When Bi2GaIn (No. 156) is calculated with DFT-LDA, the ΔEf is 0.1 eV per atom.

When NbWTi2C4 (No. 99) is calculated with OFR2, the ΔEf is -0.7 eV per atom.

We ran HSE on RbCsTe2 (No. 26) (ε_biax = +2% in the (001) plane, all other strains zero) (remark: without LO-TO splitting) and found that its top zone-centre optical mode is 176 cm^-1.

We ran r²SCAN on Al3In3NP5 (No. 156) (+1.5% uniaxial strain parallel to [1-100]) and found that its a is 3.955 Å, its unit-cell parameter c is 19.21 Å, its mass density is 3.831 g/cc, its average nearest-neighbor distance ⟨dNN⟩ is 2.341 Å, its shortest center-to-vertex distance in the N coordination polyhedron is 2.169 Å and its distance from nitrogen to the furthest atom in its first coordination sphere is 2.363 Å.

We ran MACE-MPA-0 (machine-learned potential) on CoTaSi (No. 63) and found that its volume per atom is 13 Å³/atom.

When InP (No. 136) is calculated with PET-OMat-S (machine-learned potential) (remark: without LO-TO splitting), the top zone-centre optical mode is 333 cm^-1. In experiments on InP (zinc blende (B3), F-43m), the highest zone-centre phonon is 306.9 cm⁻¹ (confocal micro-Raman).

When MnSnAl (P42/mmc) (on the lattice of MnGaAl) is calculated with v2-sregTM, the computed electronic band gap is 0.0 eV.

When Ca2CoPt3 (R-3m) is calculated with HSE (remark: not the ground state), the elastic stiffness coefficient c13 is 67.13 GPa, the elastic stiffness coefficient c33 is 208.9 GPa, the elastic stiffness coefficient c44 is 43.35 GPa, the maximum local spin moment is 2.022 μ_B, the isotropic Poisson ratio (VRH) is 0.304 and the vL (polycrystal) is 4.177 km/s.